First-principles data

Calculations on Au₄In₆Rb (P6̄m2) with DFT-r2SCAN yield a volume of 23.6 Å³ per atom. As measured, it has a volume of 23.05 Å³/atom (293 K, diffraction). Calculations on Cu₃K₄O₄ (Immm) with DFT-r2SCAN yield a volume of 26.1 Å³ per atom. Calculations on CoMnSe₂ (I4̄2d) with DFT-r2SCAN yield a volume of 22.9 Å³ per atom. Calculations on Co2As2O7 (P-31m) with PBE+U yield a volume of 14.1 Å³ per atom. Measurements on Co2As2O7 (P-1) find a volume of 11.81 Å³/atom (295 K, diffraction). With DFT-PBE, we obtain for ordered Ba₀.₅Sr₀.₅Te (R3̄m) a volume of 40.9 Å³ per atom. Calculations on CaGeO₃ (C2/c) with r²SCANh yield a volume of 13.3 Å³ per atom. Measurements on CaGeO3 (Pnma) find a volume of 10.32 Å³/atom (diffraction). Calculations on ordered Hf₀.₇₅Ti₀.₂₅O₂ (I4̄2m) with r²SCANh yield a volume of 10.8 Å³ per atom. With DFT-PBE, we obtain for Na3BS3 (P-62c) a volume of 22.4 Å³ per atom. As measured, Na3BS3 (C2/c) has a volume of 20.90 Å³/atom (diffraction).